Simulation summary

crystal  symmetry  system  measured  functional  result
brezinaite (Cr3S4)  C2/m, monoclinic  (001) face, 10.8 Å slab  -  DFT (PBE)  vacuum work function 5.20 eV
CdSnO3  C2/m  (001) surface, 14.1 Å film  bulk CdSnO3 (Pnma): optical gap = 3.0 eV (at an unstated temperature)  DFT (PBE)  calculated VBM–CBM gap 0.93 eV